Simulation summary

As measured, GaN (F-43m) has a highest zone-centre phonon of 552 cm⁻¹.
Q: What does vdW-DF-cx give for cubic GaN (remark: without LO-TO splitting)?
A: The highest Γ-point phonon frequency is 534 cm⁻¹.

Task: estimate the optB88-vdW result for bixbyite In2O3 in Ia-3, cubic.
Answer: C33 226 GPa, C44 57.5 GPa and C66 57.5 GPa

When FeSe (P4/nmm) is measured, the Debye temperature is 223 K (in the orthorhombic phase below about 90 K, from the low-temperature heat capacity, on a single crystal).
Task: estimate the rev-vdW-DF2 result for PbO-type FeSe.
Answer: P-wave velocity 3.22 km/s, transverse speed of sound 1.98 km/s and characteristic Debye temperature Θ 229 K

Task: estimate the optB86b-vdW result for Ni2TiAl in Fm-3m.
Answer: V/N 12.6 Å³/atom

As measured, O6RbTe2Y (Pnma) has a = 13.728, b = 6.041, c = 8.632 Å (298 K, diffraction, on the paper's own axes).
Q: What does LDA give for orthorhombic O6RbTe2Y in Pnma, orthorhombic?
A: The lattice constant a is 13.243 Å, the lattice constant b is 6.049 Å and the c-axis length is 8.140 Å.

Q: What does HSE06+D3 give for kyawthuite (BiO4Sb) in C2/c, monoclinic?
A: The highest zone-center phonon frequency with LO-TO splitting is 812 cm⁻¹.

Task: estimate the revPBE+D3 result for orthorhombic EuGeS4Zn in Fddd, orthorhombic.
Answer: E_f -1.03 eV per atom

Experimentally, CCaO3 (R-3c) has a = 4.989, c = 17.044 Å (calcite, powder, 300 K, energy-dispersive XRD).
Task: estimate the rVV10 result for calcite (CCaO3).
Answer: lattice constant a 5.036 Å and c-axis length 16.894 Å

Q: What does HSEsol give for orthorhombic Ag2O4W in Pnn2, orthorhombic?
A: The V/N is 13.5 Å³/atom.

Measurements on Co2B (I4/mcm) find an ordered moment of 0.764 μB (for Co, saturation magnetization).
Task: estimate the PBE0 result for Co2B in I4/mcm.
Answer: Co spin moment 1.64 μB

Task: estimate the PBE0 result for C-type Gd2O3.
Answer: Gd spin moment 6.88 μB

Task: estimate the RPBE result for haydeeite (Cl2Cu3H6MgO6).
Answer: E_f -0.93 eV per atom

Measurements on IRb (Fm-3m) find a band gap of 6.1 eV (rocksalt).
Task: estimate the CAM-B3LYP result for B1 IRb (cell and ions relaxed in r2SCAN+rVV10).
Answer: calculated lowest direct bandgap 7.60 eV

Q: What does PBE0 give for CdI2-type VCl2 in P-3m1?
A: The V/N is 25.3 Å³/atom.

Experimentally, GaLaO3 (Pnma) has a bulk modulus of 165 GPa (second-order Birch-Murnaghan fit to published V-P data).
Q: What does RPBE give for orthorhombic GaLaO3?
A: The compression modulus is 141 GPa.

Q: What does PBE+U give for orthorhombic BiO9SmW2 in Pnma, orthorhombic?
A: The E_f is -2.46 eV per atom.

When Ti3O5(OH)2 (layered trititanate, C2/m) is measured, the band gap is 3.65 eV (nanostructure, UV-vis diffuse reflectance).
Q: What does HISS give for Ti3O5(OH)2 in C2/m (on the r2SCAN+rVV10 structure)?
A: The calculated band gap is 5.56 eV.

Task: estimate the revPBE result for C16 Zr2Ni in I4/mcm.
Answer: Ni spin moment 0.00 μB

Task: estimate the evGW0 result for orthorhombic IIn in Cmcm, orthorhombic (cell and ions relaxed in r2SCAN+rVV10).
Answer: calculated lowest direct bandgap 2.16 eV

Task: estimate the PBEsol result for triclinic Al3LiN4Sr in P-1, triclinic.
Answer: E_f -1.24 eV per atom

Task: estimate the r²SCAN+D3 result for alpha-ClIn.
Answer: calculated band gap 2.32 eV

Experiment gives O6RbScSe2 (P63mc) an optical gap of 4.9 eV (298 K, UV-vis diffuse reflectance).
Task: estimate the PBE0 result for hexagonal O6RbScSe2 in P63mc, hexagonal (r2SCAN-optimized structure).
Answer: calculated lowest direct bandgap 6.72 eV

When RhSi (P213) is measured, the formation enthalpy is -122.17 kJ/mol.
Q: What does RPA give for monoclinic RhSi in P21/c, monoclinic (r2SCAN-optimized structure)?
A: The E_f is -0.75 eV per atom.

Experimentally, FeGa3 (P42/mnm) has a volume of 16.07 Å³/atom (diffraction).
Q: What does HSE06 give for tetragonal FeGa3 in P42/mnm, tetragonal?
A: The V/N is 15.5 Å³/atom.

Measurements on Be2O4Si (R-3) find a = 12.45, c = 8.23 Å (phenakite).
Q: What does vdW-DF-cx give for phenacite (Be2O4Si)?
A: The lattice constant a is 12.538 Å and the c-axis length is 8.288 Å.

Task: estimate the PBEsol result for cubic CoFe2Ga in F-43m, cubic.
Answer: E_f -0.15 eV per atom

Task: estimate the B3LYP result for scheelite-type IKO4.
Answer: calculated band gap 4.60 eV

Q: What does rev-vdW-DF2 give for rhombohedral CrF3 in R-3c, rhombohedral?
A: The calculated band gap is 1.76 eV.

When CaO (Fm-3m) is measured, the longitudinal speed of sound is 8.12 km/s (298 K), the transverse speed of sound is 4.932 km/s (rock salt, 298 K, Hill average of single-crystal constants, ultrasonic pulse) and the Debye temperature is 674.4 K (rock salt, 298 K, from elastic constants, Hill average, pulse ultrasonics).
Task: estimate the vdW-DF2 result for CaO.
Answer: P-wave velocity 7.97 km/s, transverse speed of sound 4.81 km/s and characteristic Debye temperature Θ 650 K

Q: What does r²SCANh give for spinel Ga2O4Zn?
A: The V/N is 10.2 Å³/atom.

As measured, IrO2 (P42/mnm) has a volume of 10.68 Å³/atom (diffraction).
Q: What does r²SCAN+D3 give for rutile IrO2?
A: The V/N is 10.6 Å³/atom.

Task: estimate the HSEsol result for layered perovskite O4RuSr2 in I4/mmm, tetragonal.
Answer: calculated lowest direct bandgap 1.58 eV